Ta2Ru3Pd3 (Pmmm) | PBEsol | formation energy: -0.34 eV per atom
Sr2GaTaO6 (I4/m), carriers: electrons | HSE06 without spin-orbit coupling, over all directions | mean electron effective mass: 1.40 electron masses
ordered In0.75Ga0.25Sb (I-42m) | r²SCAN+rVV10 | lattice thermal conductivity along a at 300 K by the Boltzmann equation in r2SCAN: 11.92 W/(m K) | lattice thermal conductivity along b at 300 K by the Boltzmann equation in r2SCAN: 11.92 W/(m K) | lattice thermal conductivity along c at 300 K by the Boltzmann equation in r2SCAN: 10.84 W/(m K) | free path beyond which half of the heat is carried at 300 K by the Boltzmann equation in r2SCAN: 255.9 nm | mean lattice thermal conductivity with one isotope of each element at 300 K by the Boltzmann equation in r2SCAN: 11.61 W/(m K) | share of the heat-carrying phonons' scattering that is by four-phonon collisions at 300 K by the Boltzmann equation in r2SCAN: 19.7 %
Sc3IrO6 (R-3) | r2SCAN | lattice thermal conductivity in its best direction at 300 K by the Boltzmann equation in r2SCAN: 11.64 W/(m K)
PdSbSe (210) (P213) | PBEsol | surface energy: 0.77 J/m²
Os3Sn7 (211) (Im-3m) | r2SCAN | surface energy: 1.10 J/m²
Mn2AlCr3Se8 (R-3m) | r2SCAN | shear modulus: 31 GPa | Young's modulus: 81 GPa
SrSnSiO5 (C2/c) | r2SCAN | calculated least direct gap: 4.16 eV
LiZr2Sb3 (P-4m2), (001) surface | r²SCAN+rVV10 | surface energy: 0.80 J/m²
Pt3Bi2Se2 (I213) | PBEsol, harmonic | lowest optical phonon at Γ (negative if imaginary) by PBEsol: 9 cm⁻¹ | highest phonon at Γ without the LO shift by PBEsol: 222 cm⁻¹ | lowest phonon among the waves that double the cell (negative if imaginary) by PBEsol: -23 cm⁻¹ | most imaginary phonon (negative, or 0 if there is none) by PBEsol: -23 cm⁻¹ | top of the phonon spectrum by PBEsol: 223 cm⁻¹
wurtzite InP (P63mc) | r²SCAN+rVV10 | lattice thermal conductivity along a at 300 K by the Boltzmann equation in r2SCAN: 58.58 W/(m K) | lattice thermal conductivity along b at 300 K by the Boltzmann equation in r2SCAN: 58.58 W/(m K) | lattice thermal conductivity along c at 300 K by the Boltzmann equation in r2SCAN: 60.48 W/(m K) | free path beyond which half of the heat is carried at 300 K by the Boltzmann equation in r2SCAN: 573.0 nm | mean lattice thermal conductivity with one isotope of each element at 300 K by the Boltzmann equation in r2SCAN: 59.60 W/(m K) | share of the heat-carrying phonons' scattering that is by four-phonon collisions at 300 K by the Boltzmann equation in r2SCAN: 32.2 % [expt.: InP (phase not stated): thermal conductivity 0.68 W/(cm K) (polycrystal, 298 K, n-type, n = 6.3e16 cm-3 at 77 K); InP (zincblende, F-43m): thermal conductivity 70 W/(m K) (298 K)]
La2ZnO4 (Pnma) | Boltzmann equation in the hybrid HSE06 | share of the lattice thermal conductivity that is tunnelling between modes in HSE06 at 300 K: 11.52 % | ratio of the best direction's lattice thermal conductivity to the worst's at 300 K by the Boltzmann equation in HSE06: 1.66 | lattice thermal conductivity in its worst direction at 300 K by the Boltzmann equation in HSE06: 2.62 W/(m K) | mean width of the phonons, as a share of their frequency, in HSE06 at 300 K: 3.8 % | mean lattice thermal conductivity at 300 K by the Boltzmann equation in HSE06: 3.51 W/(m K)
Nd2RuAl3 (10-10) (P63/mmc) | r²SCAN+rVV10 | surface energy: 1.40 J/m²
Pd2Cu5Ga (Pbam) | r2SCAN | shear modulus: 64 GPa | Young's modulus: 171 GPa
Cu2Mg(PO4)2 (P1) | Boltzmann equation in r²SCAN+U | share of the lattice thermal conductivity that is tunnelling between modes at 300 K by the Boltzmann equation in r2SCAN+U: 5.00 % | mean width of the phonons, as a share of their frequency, at 300 K by the Boltzmann equation in r2SCAN+U: 1.80 %
NaLi2La7Fe2O16 (Cm) | r2SCAN | density: 6.29 g/cm³ | energy above competing phases: -11 meV/atom | cohesive energy: 6.10 eV/atom
Ag6(TeO6)(O2) (R-3) | r²SCAN+rVV10 | shear modulus: 13 GPa | Young's modulus: 36 GPa
K14In4O13 (P21/c) | r²SCAN+rVV10 | net magnetic moment: 0.00 μB per atom
MgSb2 (C2/m) | r²SCAN, intrinsic part, bands filled at 300 K | spin Hall conductivity in r2SCAN with the spin along its own flow: 155 ħ/e S/cm | spin Hall conductivity in r2SCAN: 117 ħ/e S/cm
shandite-type Rh3In2S2 | r2SCAN | London penetration depth without defects in r2SCAN, with any correction for spin-orbit coupling: 78 nm | coherence length without defects in r2SCAN, with any correction for spin-orbit coupling: 648 nm | product of λ and the phonons' mean square energy: 157.3 meV² | logarithmic mean energy of the phonons that couple in r2SCAN, with any correction for spin-orbit coupling: 14.4 meV
In3GaP4 (P-43m) | TASK | calculated excess of the least direct gap over the band gap in TASK: 0.00 eV
Ge5S6 (R-3m) | r²SCAN+D4 | formation energy: -0.22 eV per atom
TiTa5C3 (C2/m) | r2SCAN | formation energy: -0.60 eV per atom
Sr6YAl(BO3)6 (R-3) | r2SCAN | bulk modulus: 93 GPa
Ga4TiO8 (C2/m) | r2SCAN | lattice thermal conductivity in its best direction at 300 K by the Boltzmann equation in r2SCAN: 16.97 W/(m K)
chalcopyrite ZnSiAs2 | r²SCAN, Reuss's bound at 300 K | Reuss bulk modulus at 300 K by r2SCAN: 74.8 GPa
GdZnAsO (P4/nmm) | r2SCAN (remark: without scattering by spins) | lattice thermal conductivity along a at 300 K by the Boltzmann equation in r2SCAN: 7.73 W/(m K) | lattice thermal conductivity along b at 300 K by the Boltzmann equation in r2SCAN: 7.73 W/(m K) | lattice thermal conductivity along c at 300 K by the Boltzmann equation in r2SCAN: 2.76 W/(m K) | mean lattice thermal conductivity with one isotope of each element at 300 K by the Boltzmann equation in r2SCAN: 6.13 W/(m K) | lattice thermal conductivity in its best direction at 300 K by the Boltzmann equation in r2SCAN: 7.73 W/(m K)
NaYP4O12 (C2/c) | HSE06 | calculated least direct gap: 7.37 eV
Zn5In2Te8 (C2) | HSE06 | calculated band gap: 1.78 eV
La2S3 (P21/m) | r2SCAN | volume: 27.4 Å³ per atom [expt.: La2S3 (Pnma): volume 25.78 Å³/atom (diffraction)]
HgInAsSe (R3m) | Boltzmann equation in r²SCAN+rVV10 (remark: without scattering by electrons) | ratio of the best direction's lattice thermal conductivity to the worst's at 300 K by the Boltzmann equation in r2SCAN: 1.67 | lattice thermal conductivity in its worst direction at 300 K by the Boltzmann equation in r2SCAN: 1.01 W/(m K) | mean lattice thermal conductivity at 300 K by the Boltzmann equation in r2SCAN: 1.46 W/(m K) | mean lattice thermal conductivity in r2SCAN with dispersion forces at 300 K in grains of 20 nm: 0.880 W/(m K)
LiY2Al2O5S2 (Immm) | r2SCAN (remark: the magnetic order is undecided) | largest atomic moment: 0.27 μB | magnetisation: 0.05 T | size of the spin polarisation at Fermi level: 44 % | lead of parallel spins over the best other order: 0.0 meV per magnetic atom